{"formula": "SnNi3PbS2", "sg": "R-3m", "xc": "DFT (r2SCAN)", "remark": "doubtful", "density of states within about 0.4 eV of the Fermi level [states/eV per atom]": 0.456}
{"formula": "wurtzite InSb(11-20) slab", "case": "9.2 Å film", "xc": "revTPSS", "remark": "doubtful: it includes the strain energy of another functional's geometry", "surface energy [J/m²]": 0.3}
{"formula": "Ga2In5AlTe3Se5", "sg": "Pm", "xc": "DFT (LDA)", "remark": "doubtful: the gap is so narrow that the bands may be inverted", "hole mass (harmonic mean over directions) [m_e]": 0.121}
{"formula": "beta-MoB", "sg": "Cmcm", "experiment": "MoB (phase not stated): formation enthalpy -88 kJ/mol, or -0.456 eV/atom", "xc": "DFT (r2SCAN)", "formation energy [eV per atom]": -0.5}
{"formula": "AuCu3-type YIn3", "sg": "Pm-3m", "experiment": "a = 4.593 Å", "xc": "DFT (PBE)", "lattice constant a [Å]": 4.654, "density [g/cm³]": 7.139, "mean distance to the nearest neighbour [Å]": 3.291, "shortest distance between two atoms [Å]": 3.291}
{"formula": "AlGaNP", "sg": "R3m", "case": "Zn on the Al site, 1 in 7", "xc": "PET-OMat-S (machine-learned potential)", "substitution energy [eV]": 1.6}
{"formula": "AlGa2P2Sb(11-20) slab", "sg": "P3m1", "case": "4.1 Å film", "xc": "DFT (PBE)", "surface energy [J/m²]": 0.4}
{"formula": "HfO2(100) slab", "sg": "P42/nmc", "case": "7.2 Å film", "xc": "rVV10", "remark": "doubtful: it includes the strain energy of another functional's geometry", "surface energy [J/m²]": 1.4}